Calculated properties

According to r²SCAN+rVV10, In2Ga7AlAs10 [P1] has a computed band gap of 0.97 eV.

According to HSEsol, Ag16Cd7PdGe8S32 [P1] has a computed band gap of 1.07 eV.

According to DD-r²SCANH with spin-orbit coupling, K12PdTi11S30 [P1] has a computed band gap of 1.59 eV.

At the HSE06 level, Mg24HgZn7O32 [P-42m] shows a computed band gap of 2.74 eV.

When Ag2HgI4 (I-4) is measured, the band gap is 2.45 eV (nanostructure, diffuse reflectance). At the HSE06+D3 level, Ag2HgI4 [P2/m] shows a computed band gap of 1.62 eV.

At the r2SCAN level, Fe4Sb5Te3 [P1] (spin-unpolarized) shows a computed band gap of 0.00 eV.

According to PBEsol, HfCd [Cmcm] has a computed band gap of 0.00 eV.

According to r²SCAN+rVV10, CsY5Ni4Bi4Te2 [P3m1] has a computed band gap of 0.20 eV.

At the HSE06 with spin-orbit coupling level, AlSbTe3 [R3m] shows a computed band gap of 0.84 eV.

At the HSE06 level, Y6MoH6O6 [R-3] shows a computed band gap of 1.23 eV.

At the HSE06 level, Sc2Hf2O7 [C2221] shows a computed band gap of 4.96 eV.

According to r²SCAN0, AcSc7In8F48 [R-3] has a computed band gap of 9.43 eV.

According to DD-RSH-CAM with spin-orbit coupling, BiAsO4 [P21/m] has a computed band gap of 5.50 eV.

According to HSE06, Na3ScCl6 [P1] has a computed band gap of 4.97 eV.

At the HSE06 level, Hg6GeS8 [P-42m] shows a computed band gap of 1.13 eV.

According to HSE06, NaGdCd10O8S4 [P1] has a computed band gap of 1.43 eV.

According to HSE06, NaLa2SbO6 [P21/c] has a computed band gap of 5.71 eV.

Measurements on Au (Fm-3m) find a band gap of 0 eV (a metal, no gap). According to r2SCAN, 4H-Au [P63/mmc] has a computed band gap of 0.00 eV.

At the r2SCAN level, Mg2Ni4Ir9Cu5 [R3m] shows a computed band gap of 0.00 eV.

According to DD-r²SCANH, rock-salt MgS [Fm-3m] has a computed band gap of 4.69 eV.

In the lab, SrSe (NaCl type, Fm-3m) shows a band gap of 3.81 eV (single crystal, 2 K, indirect, X conduction band to Gamma valence band). According to r2SCAN, rock-salt SrSe (spin-unpolarized) has a computed band gap of 2.67 eV.

At the r2SCAN level, HfZrO4 [P21/c] shows a computed band gap of 4.47 eV.

Experiment gives MgTe (phase not stated) a band gap of 3.5 eV (approximate value). According to HSE06, MgTe [P-3m1] has a computed band gap of 2.70 eV.

At the DD-r²SCANH with spin-orbit coupling level, NaCuSe [P4/nmm] shows a computed band gap of 1.41 eV.

According to HSE06, Cs8HfMo6O24 [C2/m] has a computed band gap of 5.58 eV.

At the HSE06+D3 level, TlLuSe2 [R-3m] shows a computed band gap of 1.41 eV.

According to HSE06, Er6NiI10 [P-1] (remark: 4f levels left out) has a computed band gap of 1.03 eV.

At the r2SCAN level, CaPa3N4 [Cmmm] (spin-unpolarized) shows a computed band gap of 0.00 eV.

According to r²SCAN+U, Sr3V2Si3O12 [Ia-3d] has a computed band gap of 1.25 eV.

According to HSE06, EuMg3(BF4)8 [P1] has a computed band gap of 4.54 eV.

In experiments on NaRhO2 (R-3m), the band gap is 1.8 eV (298 K, UV-vis diffuse reflectance). At the HSE06 level, O3-NaRhO2 shows a computed band gap of 3.25 eV.

In experiments on CuSiO3 (R-3), the band gap is 3.52 eV (dehydrated dioptase, powder, 300 K, UV-VIS reflectance). According to HSE06, black dioptase (CuSiO3) [R-3] has a computed band gap of 4.31 eV.